Simulation summary

According to PBE0@PBE, SiO2 (No. 227) (+4.5% strain along the [111] axis, no transverse cell relaxation) has a calculated smallest direct gap of 7.660 eV. In experiments on unstrained SiO2 (P42/mnm), the optical gap is 8.75 eV (single crystal, 290 K, optical absorption threshold).